Within HSE06, AlTm (Cmcm, No. 63) (remark: 4f levels left out) is found to have a theoretical energy band gap of 0.00 eV.
rutile SnO2 (P42/mnm) was studied in B3LYP, where its theoretical energy band gap equals 2.83 eV. In the lab, SnO2 (P42/mnm) shows a band gap of 3.59 eV (rutile, direct forbidden).
diopside (CaMgO6Si2) was studied in GW (G₀W₀@r²SCAN), where its theoretical energy band gap equals 8.52 eV.
Within HSE06, Ca2InN (Cmcm, No. 63) is found to have a theoretical energy band gap of 0.00 eV. Experiment gives it a band gap of 0 eV (a metal, no gap).
Within HSE06, Au2GeHgSTe3 (Cm, No. 8) is found to have a theoretical energy band gap of 0.54 eV.
Within HSE06, AlGdO3 perovskite (Pnma, No. 62) is found to have a theoretical energy band gap of 6.83 eV. When AlGdO3 (Pnma) is measured, the optical gap is 7.08 eV (host exciton energy).
Ga3N20O56Sb (I-4, No. 82) was studied in DD-RSH-CAM with spin-orbit coupling, where its theoretical energy band gap equals 6.15 eV.
Sc2GaTe (P63/mmc) was studied in HSE06, where its theoretical energy band gap equals 0.00 eV.
Within r2SCAN, Hf4N (C2/m) is found to have a theoretical energy band gap of 0.00 eV.
Within HSE06, TbWO4Br (P-1) (remark: 4f levels left out) is found to have a theoretical energy band gap of 3.68 eV.
wurtzite-stannite Cu2MgS4Si was studied in HSEsol, where its theoretical energy band gap equals 3.08 eV. In the lab, it shows an optical gap of 3.2 eV (at an unstated temperature, by diffuse reflectance).
BO3Pr (Pnma, No. 62) was studied in HSE06 (remark: 4f levels left out), where its theoretical energy band gap equals 6.36 eV.
chalcopyrite As2GeMg was studied in evGW0, where its theoretical energy band gap equals 1.78 eV.
Nd2O4Pt (I4/mmm, No. 139) was studied in r2SCAN (remark: 4f levels left out), where its theoretical energy band gap equals 0.00 eV.
Within HSEsol, CdCs12Hg11Sb12Se36 (Cm, No. 8) is found to have a theoretical energy band gap of 1.60 eV.
Y2GeS (R-3m) was studied in r2SCAN, where its theoretical energy band gap equals 0.00 eV.
Cs2GeTe4 (Pnma, No. 62) was studied in r²SCAN+rVV10, where its theoretical energy band gap equals 0.65 eV.
Be16MgSe32Zn15 (I-4, No. 82) was studied in B3LYP, where its theoretical energy band gap equals 3.74 eV.
Within DD-r²SCANH, AgBaS3Tb (C2/m, No. 12) (remark: 4f levels left out) is found to have a theoretical energy band gap of 2.24 eV.
SeZr2 (Pnnm, No. 58) was studied in r2SCAN, where its theoretical energy band gap equals 0.00 eV.
Cl5SrY (C2/c, No. 15) was studied in DD-r²SCANH with spin-orbit coupling, where its theoretical energy band gap equals 6.67 eV.
LaO6Pa2 (Immm, No. 71) was studied in HSE06, where its theoretical energy band gap equals 0.00 eV.
B2Ga4O9 (Pmn21, No. 31) was studied in DD-r²SCANH with spin-orbit coupling, where its theoretical energy band gap equals 6.69 eV. As measured, B2Ga4O9 (C2/m) has a band gap of 4.46 eV (powder, hydrothermal synthesis).
Within HSE06, ordered MgSe0.2S0.8 (I4/mmm, No. 139) is found to have a theoretical energy band gap of 3.53 eV.
Within evGW0, smithsonite (ZnCO3) (R-3c) is found to have a theoretical energy band gap of 7.40 eV.
Within GW (G₀W₀@r²SCAN), ordered MgTe0.75Se0.25 (P-4m2, No. 115) (start: r²SCAN) is found to have a theoretical energy band gap of 3.94 eV.
Within an optimally tuned hybrid with spin-orbit coupling, AgCs2NbSe4 (Fddd, No. 70) is found to have a theoretical energy band gap of 3.36 eV.
Within HSE06, O7Sc2Ti2 (Fd-3m, No. 227) is found to have a theoretical energy band gap of 4.05 eV.
Within DD-RSH-CAM, Sm3NS3 (Pnma) (remark: 4f levels left out) is found to have a theoretical energy band gap of 2.42 eV.
Ca7KO16V8 (C2, No. 5) was studied in HSE06, where its theoretical energy band gap equals 1.67 eV.
AlAsTe (Pnma) was studied in HSE06, where its theoretical energy band gap equals 1.12 eV.
Within HSE06+D3, NdRbTe4 (P4/nbm, No. 125) (remark: 4f levels left out) is found to have a theoretical energy band gap of 0.75 eV.